First-principles data

## orthorhombic CdBaH4F8 in F222
DFT (r2SCAN) results
cell volume per atom: 12 Å^3/atom

## delafossite AlAgO2 in R-3m, +0.75% [11-20] uniaxial strain
DFT (r2SCAN) results
cell volume per atom: 11 Å^3/atom
lab value: unstrained AlAgO2 (P63/mmc): volume 11.09 Å³/atom (diffraction)

## cubic ordered Mg0.25Cd0.75Te in Pm-3m
hybrid DFT (HSE06) results
cell volume per atom: 28 Å^3/atom

## trigonal Zn2MgO3 in P-3m1
DFT (PBEsol) results
cell volume per atom: 10 Å^3/atom

## tetragonal Fe4Ni3 in I4/mmm
DFT (PBEsol) results
cell volume per atom: 11 Å^3/atom

## triclinic ordered Ta1.5Nb0.5O5 in P1, -1.5% [100] uniaxial strain
DFT (PBEsol) results
cell volume per atom: 12 Å^3/atom

## InGaP2 in P3m1, +3% biaxial strain in the (0001) plane
GFN1-xTB (tight binding) results
cell volume per atom: 25 Å^3/atom

## Cs2KSnOF5 in I4mm, -1.6% uniaxial strain along [110]
DFT (r2SCAN) results
cell volume per atom: 19 Å^3/atom